Calculated properties

With GGA-PBE, we obtain for ScHfCu2 in P4/mmm (+0.5% uniaxial strain along [100]) an atomic volume of 17 A^3/atom.
Calculations on tetragonal Ti2PbCaO6 in P4/mmm with GGA-PBE yield a mass density of 6.018 g cm⁻³, a ⟨d_NN⟩ of 2.112 Å, a lattice constant a of 3.925 Å, a c-axis lattice parameter of 7.863 Å and an average of the 12 shortest interatomic distances from the Ca site of 2.736 Å.
Calculations on rhombohedral VHfS4 in R-3m with GGA-PBEsol yield an atomic volume of 18 A^3/atom.
Calculations on a 2D sheet of NbS2Cl2 with r²SCAN yield a ⟨d_NN⟩ of 2.327 Å, a thickness between the outermost atoms of 4.057 Å, a lattice constant a of 6.306 Å, a b of 11.12 Å and an average of the 2 shortest interatomic distances from the Cl site of 2.597 Å.
With r²SCAN, we obtain for monoclinic Ni6Ir2GeSi3 in Pm a density of states N(E) averaged over approximately E_F ± 0.4 eV of 0.390 states/eV per atom.
With GGA-PBEsol, we obtain for wurtzite indium(III) arsenide (+2% biaxial strain in the (0001) plane, other dimensions held) a frequency of the lowest Γ-point optical mode (negative values denote imaginary frequencies) of 39.73 1/cm.
Calculations on trigonal ordered SnS0.5Se1.5 in P-3m1 (on the lattice of W2SSe3) with GGA-PBE (remark: doubtful) yield a density of states N(E) averaged over approximately E_F ± 0.4 eV of 0.606 states/eV per atom.
Calculations on tetragonal ordered Sn0.25Si0.75 in P-4m2 (+3% biaxial strain in the (001) plane, other dimensions held) with PBE0 yield a calculated lowest direct band-gap energy E_dir of 1.825 eV.
With PBE+D3(BJ), we obtain for trigonal ZrHf2S5Te in P3m1 (+2.4% biaxial strain in the (0001) plane, other dimensions held) (remark: doubtful) a density of states N(E) averaged over approximately E_F ± 0.2 eV of 0.136 states/eV per atom.
With GGA-PBE, we obtain for monoclinic Ni8Fe4As5 in C2/m a largest single-site spin moment (m_max) of 2.290 Bohr magnetons.
Calculations on cubic AuNb3 in Pm-3n (-1% uniaxial strain along [111]) with r²SCAN yield an atomic volume of 18 A^3/atom. As measured, unstrained AuNb3 (Pm-3n) has a volume of 17.56 Å³/atom (diffraction).
Calculations on Y2ScInN4 in P2/m with GGA-PBEsol yield a heat of formation of -1.4 eV atom⁻¹.
With GGA-PBE, we obtain for tetragonal CoMn4C2P in I4/mcm a largest single-site spin moment (m_max) of 0.000 Bohr magnetons.
With PBE+D4, we obtain for t-elemental selenium (-0.8% uniaxial strain along [11-20]) a calculated lowest direct band-gap energy E_dir of 0.451 eV. As measured, unstrained Se (P3221) has a smallest direct gap of 1.95 eV (at an unstated temperature).
With GGA-PBE, we obtain for trigonal MgSnSeTe in P3m1 (on the lattice of PbMgSeTe) a frequency of the lowest Γ-point optical mode (negative values denote imaginary frequencies) of 32.81 1/cm, an average electronic part of the relative permittivity of 8.003 and an isotropically averaged refractive index n(λ → ∞) of 2.829.
Calculations on tetragonal CoPt2Fe in P4/mmm with DFT-LDA yield a density of states N(E) averaged over approximately E_F ± 0.2 eV of 0.834 states/eV per atom, a mean Fermi velocity ⟨v_F⟩ of 3.704 10⁵ m/s, a spin polarisation in the vicinity of the Fermi level of -41.13 % and a largest single-site spin moment (m_max) of 2.977 Bohr magnetons.
Calculations on tetragonal TiOF2 (titanium oxydifluoride) in P4/mmm (at 3 GPa) with GGA-PBEsol yield a calculated band gap of 2.0 eV. In the lab, TiOF2 (cubic, Pm-3m) at ambient pressure shows a band gap of 2.97 eV (powder, UV-Vis diffuse reflectance).
With GLLB-SC, we obtain for monoclinic ordered Ga0.75Al0.25N in Pm a m_e* of 0.23 m₀.
With GGA-PBE, we obtain for hexagonal Mo2HfN3 in P-6m2 a density of states N(E) averaged over approximately E_F ± 0.4 eV of 0.414 states/eV per atom.
With PBE0, we obtain for orthorhombic AlB3N4 in Imm2 (at 6 GPa) a calculated band gap of 5.1 eV.
With vdW-DF-cx, we obtain for tetragonal CaBSiN in P4/nmm a density of states N(E) averaged over approximately E_F ± 0.2 eV of 0.192 states/eV per atom.
Calculations on paraelectric lead bismuth niobate with PBE+D3(BJ) yield a calculated lowest direct band-gap energy E_dir of 2.200 eV.
Calculations on monoclinic ScLaSi2O7 in C2 (at 8 GPa) with GGA-PBEsol yield a longest La–X distance (X = first-shell neighbor) of 2.534 Å and a relative volume variation of -5.914 %.
With GGA-PBEsol, we obtain for rhombohedral ordered In0.5Al0.5Sb in R3m a mass density of 5.032 g cm⁻³, a ⟨d_NN⟩ of 2.703 Å, a lattice constant a of 4.481 Å, a c-axis lattice parameter of 21.94 Å and a minimum pair distance r_min around In sites of 2.781 Å.
Calculations on rhombohedral Al7P3As2Sb2 in R3m (-4.5% biaxial strain in the (0001) plane) with revTPSS yield a calculated band gap of 0.0 eV.
With GGA-PBEsol, we obtain for rhombohedral Al3ScO6 in R3 a G_H of 120.0 GPa, a Hill-averaged Young's modulus of 304.4 GPa, an elastic stiffness constant C11 of 411.5 GPa, an elastic stiffness constant C12 of 172.0 GPa and an elastic stiffness constant C13 of 115.9 GPa.
With GGA-PBEsol, we obtain for hexagonal TiAl (titanium monoaluminide) in P-6m2 (at 12 GPa) (remark: without LO-TO splitting) a maximum zone-center phonon frequency (no LO-TO splitting) of 392 1/cm.
Calculations on BaNi2PAs in I4mm (+1% biaxial strain in the (001) plane, other dimensions held) with PET-MAD-S 1.6 (machine-learned potential) yield a total energy per atom referenced to zero strain of 2.025 meV atom⁻¹ and a direction-averaged in-plane stress σ_ip (positive for tension) of 1.653 GPa.
Calculations on rhombohedral CSi7 in R3m with GGA-PBE (remark: doubtful: it includes the strain energy of another functional's geometry) yield a heat of formation of 0.2 eV atom⁻¹.
Calculations on β-tin(IV) nitride with PET-OMAD-S (machine-learned potential) (remark: without LO-TO splitting) yield a maximum zone-center phonon frequency (no LO-TO splitting) of 755 1/cm.
With PET-OMAD-S (machine-learned potential), we obtain for monoclinic VPO5 (vanadium oxyphosphate) in C2/m (+4.5% shear strain between [010] and [100]) a total energy per atom referenced to zero strain of 0.497 meV atom⁻¹ and a stress in shear of 0.338 GPa.
Calculations on rock-salt tin monophosphide in Fm-3m with PET-MAD-S 1.6 (machine-learned potential) yield an incompressibility of 72 GPa.